{"formula": "HfSn3O8", "sg": "P2/m", "case": "neutral Hf-on-Sn antisite (site 2 of 2), 24-atom cell", "xc": "HSE06@PBE", "calculated widest band gap in the vicinity of the Fermi level [eV]": 3.601, "calculated energy of the lowest unoccupied state relative to the highest occupied state [eV]": 3.601}
{"formula": "Ga4Te2SeS", "sg": "P3m1", "xc": "HSE06@PBE", "calculated widest band gap in the vicinity of the Fermi level [eV]": 0.616, "calculated energy of the lowest unoccupied state relative to the highest occupied state [eV]": 0.616}
{"formula": "HfZr3O8", "sg": "Amm2", "case": "neutral O vacancy (site 3 of 6), 24-atom cell", "xc": "HSE06@PBE", "calculated widest band gap in the vicinity of the Fermi level [eV]": 3.757, "calculated energy of the lowest unoccupied state relative to the highest occupied state [eV]": 2.005}
{"formula": "Y₂TaNbO₈", "sg": "P2", "xc": "HSE06@PBE", "calculated widest band gap in the vicinity of the Fermi level [eV]": 5.599, "calculated energy of the lowest unoccupied state relative to the highest occupied state [eV]": 5.599}
{"formula": "hexagonal barium iodide", "case": "Te substituting for I (11-fold site), 16.7% Te", "xc": "PBE0", "remark": "doubtful", "calculated widest band gap in the vicinity of the Fermi level [eV]": 1.840}
{"formula": "stishovite (silicon dioxide)", "case": "neutral missing Si atom, 48-atom cell", "xc": "PBE+D3", "remark": "doubtful: the moment doesn't fit the electron count, so bands are partly filled on this k-mesh", "calculated widest band gap in the vicinity of the Fermi level [eV]": 5.188, "calculated energy of the lowest unoccupied state relative to the highest occupied state [eV]": 0.000, "measured": "undoped SiO2 (P42/mnm): optical gap = 8.75 eV (single crystal, 290 K, optical absorption threshold)"}
{"formula": "WMoSe₂Te₂", "sg": "P6̄m2", "case": "neutral Te-on-Se antisite defect, 24-atom cell", "xc": "HSE03", "calculated widest band gap in the vicinity of the Fermi level [eV]": 0.637, "calculated energy of the lowest unoccupied state relative to the highest occupied state [eV]": 0.637}
{"formula": "MoSSe", "sg": "P-6m2", "case": "neutral S-on-Se antisite, 24-atom cell", "xc": "GFN1-xTB (tight binding)", "remark": "doubtful: it relaxed to a cell whose proportions differ from the given one's by over 8%", "calculated widest band gap in the vicinity of the Fermi level [eV]": 0.540, "calculated energy of the lowest unoccupied state relative to the highest occupied state [eV]": 0.540, "measured": "MoSSe (P3m1): optical gap = 1.68 eV (film, 1 layer, photoluminescence)"}